MnPt2AsF3 (Imma) was studied in r2SCAN+rVV10, where its volume per atom equals 15.9 Å3/atom.
Sc2SeTe2 (C2/m) was studied in r2SCAN+rVV10, where its volume per atom equals 27.6 Å3/atom.
Within r2SCAN+rVV10, BiCu2InTe4 (I-4) is found to have a volume per atom of 31.6 Å3/atom.
Within r2SCAN meta-GGA, Cu3O3Y (Im-3) is found to have a volume per atom of 13.2 Å3/atom.
Ba3RuP3 (P-1) was studied in r2SCAN meta-GGA, where its volume per atom equals 29.7 Å3/atom.
FI3N2O2Y2Zr2 (P-3m1) was studied in r2SCAN+rVV10, where its volume per atom equals 19.6 Å3/atom.
Within r2SCAN+rVV10, ScCrTaO7 (P21) is found to have a volume per atom of 13.1 Å3/atom.
Within r2SCAN+rVV10, Y2MnBBi (P4/mmm) is found to have a volume per atom of 22.4 Å3/atom.
Within r2SCAN+U, ludwigite BMnNi2O5 is found to have a volume per atom of 9.4 Å3/atom.
Within r2SCAN meta-GGA, Na4O4Sn (P-42_1c) is found to have a volume per atom of 13.7 Å3/atom. In the lab, Na4O4Sn (P-1) shows a volume of 15.05 Å³/atom (293 K, diffraction).
Within r2SCAN meta-GGA, ZnTa2O5 (C2/c) is found to have a volume per atom of 11.6 Å3/atom.
GaTi2SiN5 (P-1) was studied in r2SCAN meta-GGA, where its volume per atom equals 10.5 Å3/atom.
Within r2SCAN meta-GGA, C3Ga3Hf2Mn4 (Cmcm) is found to have a volume per atom of 12.5 Å3/atom.
Fe2NiO6Si (Pna2_1) was studied in r2SCAN+U, where its volume per atom equals 10.4 Å3/atom.
Within r2SCAN+rVV10, CoMnSe3 (Pca21) is found to have a volume per atom of 18.0 Å3/atom.
Ag2CaS4W (Pca2_1) was studied in r2SCAN meta-GGA, where its volume per atom equals 21.4 Å3/atom.
Within r2SCAN meta-GGA, Fe4CoIr3 (Im-3m) is found to have a volume per atom of 13.2 Å3/atom.
FeAl2Ge (Cmcm) was studied in r2SCAN meta-GGA, where its volume per atom equals 13.9 Å3/atom.
Ba3Hf2O7 (I4/mmm) was studied in r2SCAN meta-GGA, where its volume per atom equals 15.8 Å3/atom.
Within r2SCAN+rVV10, CoRhTe6Zr (P3m1) is found to have a volume per atom of 25.6 Å3/atom.
Within r2SCAN+rVV10, Mg2MoSe6Sn (P-1) is found to have a volume per atom of 23.4 Å3/atom.
CrNbO7Y (P2_1/c) was studied in r2SCAN+rVV10, where its volume per atom equals 14.3 Å3/atom.
Within r2SCAN+rVV10, O7RuY2 (Cmcm) is found to have a volume per atom of 14.4 Å3/atom.
Ag2Pd3S4 (P2_1/c) was studied in r2SCAN meta-GGA, where its volume per atom equals 18.3 Å3/atom.
Within r2SCAN meta-GGA, Li2Zn3P2H2 (P-3m1) is found to have a volume per atom of 17.3 Å3/atom.
Ir3MnSn2 (C2/m) was studied in r2SCAN meta-GGA, where its volume per atom equals 16.3 Å3/atom.
Within r2SCAN meta-GGA, ScNb2Pd (Pmma) is found to have a volume per atom of 17.9 Å3/atom.
Within r2SCAN+rVV10, BNO4 (P2_12_12_1) is found to have a volume per atom of 12.1 Å3/atom.
Se2Ti (P-31m) was studied in r2SCAN+rVV10, where its volume per atom equals 21.6 Å3/atom. Experiment gives Se2Ti (P-3m1) a volume of 21.80 Å³/atom (diffraction).
Within r2SCAN+rVV10, orthorhombic PSi (Cmc2_1) is found to have a volume per atom of 20.8 Å3/atom. In the lab, it shows a volume of 20.64 Å³/atom (293 K, diffraction).
Ag2CuPO4 (P21/c) was studied in r2SCAN+rVV10, where its volume per atom equals 12.4 Å3/atom.
BaSe4SnZn (Fdd2) was studied in r2SCAN meta-GGA, where its volume per atom equals 30.6 Å3/atom.